First-principles data

| compound | space group | system | observed | theory | remark | volume per atom [Å^3/atom] |
|---|---|---|---|---|---|---|
| orthorhombic ordered Hf2.5Zr0.5GaO | Amm2, orthorhombic | - | - | MACE-MPA-0 (machine-learned potential) | - | 16 |
| K2NiF4-type Ba2SnO4 | - | - | volume = 16.17 Å³/atom (diffraction) | rigid-ion Morse (force field) | - | 16 |
| tetragonal Hf2Co2Ag | P4/mbm, tetragonal | - | - | PBEsol | - | 15 |
| tetragonal Cu2HgTiS4 | I-42m, tetragonal | - | - | PBEsol | - | 20 |
| B1 InN | - | - | InN (P63mc): volume = 15.39 Å³/atom (diffraction) | TM | - | 13 |
| orthorhombic ordered Sn3Te0.5Se0.5 | Pmm2, orthorhombic | -1.6% (010) biaxial strain | - | PET-OMAD-S (machine-learned potential) | - | 27 |
| tetragonal Ti4VIn3 | I4/mmm, tetragonal | - | - | HSE06 | - | 18 |
| Pt3Cu2 | R-3m | at 5 GPa | - | MEAM (force field) | - | 14 |
| orthorhombic Ni3AgCu2Al2 | Pmmm, orthorhombic | - | - | MACE-MPA-0 (machine-learned potential) | - | 13 |
| hexagonal AuCuFe2O4 | P-6m2, hexagonal | - | - | SCAN+rVV10 | - | 12 |
| Hf3Au3Zn3Al2Ga | P-1 | - | - | PET-OMat-S (machine-learned potential) | - | 17 |
| trigonal BaMnO3 | P-3m1, trigonal | - | BaMnO3 (P63/mmc): volume = 13.54 Å³/atom (diffraction) | PBEsol | not the ground state | 12 |
| tetragonal Fr2AsOF5 | I4mm, tetragonal | -0.8% [110] uniaxial strain | - | HSE06 | - | 23 |
| rhombohedral Fe4CoGa2 | R-3m, rhombohedral | - | - | MACE-MPA-0 (machine-learned potential) | - | 12 |
| monoclinic Mg2RhAu3Zn10 | Cm, monoclinic | - | - | PBEsol | - | 15 |
| Mg5ZnSe3Te3 | P3m1 | - | - | PET-MAD-S 1.6 (machine-learned potential) | - | 29 |
| monoclinic Na2ScSbS4 | P2/m, monoclinic | - | - | PBEsol | - | 21 |
| KAgGe2H6 | Pm | - | - | HSE06 | - | 19 |
| orthorhombic CTe2 | Cmce, orthorhombic | - | - | rVV10 | - | 33 |
| hexagonal Sc3Pd2Zn3Ga | P-6, hexagonal | - | - | vdW-DF-C09 | - | 17 |
| tetragonal Sc6AlN7 | I4/mmm, tetragonal | - | - | PET-OMat-S (machine-learned potential) | - | 11 |
| trigonal Ca2TeF2 | P-3m1, trigonal | - | - | HSE06 | - | 21 |
| cubic In4SnTe4 | Pa-3, cubic | - | - | PET-MAD-S 1.6 (machine-learned potential) | - | 35 |
| rhombohedral Sr2TeI2 | R-3m, rhombohedral | - | - | rev-vdW-DF2 | - | 42 |